Simulation summary

Crystal  Symmetry  measured  Functional  Remark  Result
NaPdZr2F11  C2/m, No. 12  -  r²SCAN  -  largest atom-resolved magnetic moment 1.47 μB; net magnetization 0.10 T; energy advantage of parallel spin alignment over the best alternative arrangement 0.0 meV per magnetic atom
NaFeF4  I4_1/a, No. 88  -  r2SCAN+U  -  largest atom-resolved magnetic moment 3.94 μB; net magnetization 0.00 T; energy advantage of parallel spin alignment over the best alternative arrangement -10 meV per magnetic atom
CoNi3Zn2P2  Pm, No. 6  -  r²SCAN  -  largest atom-resolved magnetic moment 0.57 μB; net magnetization 0.05 T; magnitude of the spin polarization at the Fermi level 5 %; energy advantage of parallel spin alignment over the best alternative arrangement 2 meV per magnetic atom
SrCoF6  R-3  -  r²SCAN  -  largest atom-resolved magnetic moment 0.82 μB; net magnetization 0.11 T; energy advantage of parallel spin alignment over the best alternative arrangement 0.0 meV per magnetic atom
Sr2NiUO6  P2_1/c, No. 14  -  r²SCAN  -  largest atom-resolved magnetic moment 1.62 μB; net magnetization 0.00 T; energy advantage of parallel spin alignment over the best alternative arrangement -1 meV per magnetic atom
Ta2Ni3P  P6_3/mmc, No. 194  -  r²SCAN  -  largest atom-resolved magnetic moment 0.56 μB; net magnetization 0.41 T; magnitude of the spin polarization at the Fermi level 17 %; energy advantage of parallel spin alignment over the best alternative arrangement 25 meV per magnetic atom
LiMnCrF6  P-42_1m, No. 113  LiMnCrF6 (phase not stated): saturation moment per atom = 0.456 μB (4.2 K)  r2SCAN+U  -  largest atom-resolved magnetic moment 4.16 μB; net magnetization 0.00 T; energy advantage of parallel spin alignment over the best alternative arrangement -7 meV per magnetic atom
Ca2Zr2Co3Si3  P4/nmm, No. 129  -  r²SCAN  the magnetic order is undecided  largest atom-resolved magnetic moment 0.40 μB; net magnetization 0.00 T; magnitude of the spin polarization at the Fermi level 0.0 %; energy advantage of parallel spin alignment over the best alternative arrangement -1 meV per magnetic atom
LiUO3  Cmcm, No. 63  -  r²SCAN  -  largest atom-resolved magnetic moment 0.90 μB; net magnetization 0.00 T; energy advantage of parallel spin alignment over the best alternative arrangement -3 meV per magnetic atom
KMoF5  P4/mmm  -  GGA-PBE  -  largest atom-resolved magnetic moment 1.00 μB; net magnetization 0.00 T; energy advantage of parallel spin alignment over the best alternative arrangement -82 meV per magnetic atom
CeCuGe  P6_3/mmc, No. 194  ordered moment = 1.11 μB (for Ce, 1.5 K, neutron powder diffraction), saturation moment per atom = 0.4 μB (powder, 4.2 K, magnetization to 35 T extrapolated to zero field)  r²SCAN  the magnetic order is undecided  largest atom-resolved magnetic moment 0.97 μB; net magnetization 0.19 T; magnitude of the spin polarization at the Fermi level 79 %; energy advantage of parallel spin alignment over the best alternative arrangement 2 meV per magnetic atom
Tl2MnS6  R-3, No. 148  -  r²SCAN  -  largest atom-resolved magnetic moment 2.86 μB; net magnetization 0.00 T; energy advantage of parallel spin alignment over the best alternative arrangement -70.9 meV per magnetic atom
TlYb2F6  I-42m, No. 121  -  r²SCAN  -  largest atom-resolved magnetic moment 0.50 μB; net magnetization 0.07 T; magnitude of the spin polarization at the Fermi level 100 %; energy advantage of parallel spin alignment over the best alternative arrangement 0.0 meV per magnetic atom
KMnBe3As3  P4mm, No. 99  -  r²SCAN  -  largest atom-resolved magnetic moment 3.74 μB; net magnetization 0.00 T; energy advantage of parallel spin alignment over the best alternative arrangement -443 meV per magnetic atom
LaRh2As2  P4/nmm  -  r²SCAN  -  largest atom-resolved magnetic moment 0.35 μB; net magnetization 0.00 T; magnitude of the spin polarization at the Fermi level 0.0 %; energy advantage of parallel spin alignment over the best alternative arrangement -1 meV per magnetic atom
AgPdMoCl6  P2_12_12, No. 18  -  r2SCAN+U+rVV10  -  largest atom-resolved magnetic moment 2.06 μB; net magnetization 0.00 T
FeRhAs  Pnma  -  GGA-PBE  -  largest atom-resolved magnetic moment 1.85 μB; net magnetization 0.54 T; magnitude of the spin polarization at the Fermi level 54 %; energy advantage of parallel spin alignment over the best alternative arrangement 7.6 meV per magnetic atom
LiFePt2  P4/mmm, No. 123  -  GGA-PBE  -  largest atom-resolved magnetic moment 3.17 μB; net magnetization 0.00 T; magnitude of the spin polarization at the Fermi level 0.0 %; energy advantage of parallel spin alignment over the best alternative arrangement -181 meV per magnetic atom
Ta2Co3OsBe2  Pn-3m, No. 224  -  r²SCAN  -  largest atom-resolved magnetic moment 1.14 μB; net magnetization 0.00 T; magnitude of the spin polarization at the Fermi level 0.0 %; energy advantage of parallel spin alignment over the best alternative arrangement -32 meV per magnetic atom
Gd2CBr2  P-3m1, No. 164  -  HSE06+D3  -  largest atom-resolved magnetic moment 6.96 μB; net magnetization 1.39 T; energy advantage of parallel spin alignment over the best alternative arrangement 0.0 meV per magnetic atom
K2CmF6  Immm  -  r²SCAN  the magnetic order is undecided  largest atom-resolved magnetic moment 5.59 μB; net magnetization 0.47 T; energy advantage of parallel spin alignment over the best alternative arrangement 0.0 meV per magnetic atom
USbP  P4/nmm, No. 129  -  r2SCAN+rVV10  -  largest atom-resolved magnetic moment 1.97 μB; net magnetization 0.00 T; magnitude of the spin polarization at the Fermi level 0.0 %; energy advantage of parallel spin alignment over the best alternative arrangement -9 meV per magnetic atom
Tl2CaPb2Cu2O8  I4/mmm, No. 139  -  r²SCAN  -  largest atom-resolved magnetic moment 0.49 μB; net magnetization 0.00 T; energy advantage of parallel spin alignment over the best alternative arrangement -58 meV per magnetic atom
Pr3Co11B4  P6/mmm, No. 191  ordered moment = 2.2 μB (for Pr, 2 K, 2e site, neutron diffraction), saturation moment per atom = 0.767 μB  GGA-PBE  4f moments left out  largest atom-resolved magnetic moment 1.74 μB; net magnetization 0.38 T; magnitude of the spin polarization at the Fermi level 64 %; energy advantage of parallel spin alignment over the best alternative arrangement 12 meV per magnetic atom
CsK2Fe3F12  Pmma, No. 51  -  r2SCAN+U  -  largest atom-resolved magnetic moment 4.03 μB; net magnetization 0.00 T; energy advantage of parallel spin alignment over the best alternative arrangement -95 meV per magnetic atom
AlCmO3  R-3c, No. 167  -  r²SCAN  -  largest atom-resolved magnetic moment 6.44 μB; net magnetization 0.00 T; energy advantage of parallel spin alignment over the best alternative arrangement -14 meV per magnetic atom
Ba2Mn2O5  Cmcm, No. 63  -  r2SCAN+U  -  largest atom-resolved magnetic moment 3.07 μB; net magnetization 0.00 T; energy advantage of parallel spin alignment over the best alternative arrangement -198 meV per magnetic atom
VReBr6  P31m, No. 157  -  r2SCAN+U+rVV10  -  largest atom-resolved magnetic moment 2.31 μB; net magnetization 0.00 T; energy advantage of parallel spin alignment over the best alternative arrangement -139 meV per magnetic atom
NaVW2O8  P2, No. 3  -  r2SCAN+U  -  largest atom-resolved magnetic moment 1.52 μB; net magnetization 0.00 T; energy advantage of parallel spin alignment over the best alternative arrangement -1 meV per magnetic atom
RbFe2F6  I4_1, No. 80  -  r²SCAN  -  largest atom-resolved magnetic moment 3.75 μB; net magnetization 0.00 T; magnitude of the spin polarization at the Fermi level 0.0 %; energy advantage of parallel spin alignment over the best alternative arrangement -46 meV per magnetic atom
Cs3CoO3(O2)  Imma, No. 74  -  r2SCAN+U  -  largest atom-resolved magnetic moment 2.83 μB; net magnetization 0.00 T; energy advantage of parallel spin alignment over the best alternative arrangement -284 meV per magnetic atom
CoMn2F6  P42/mnm  -  r2SCAN+U  -  largest atom-resolved magnetic moment 4.25 μB; net magnetization 0.00 T; energy advantage of parallel spin alignment over the best alternative arrangement -21 meV per magnetic atom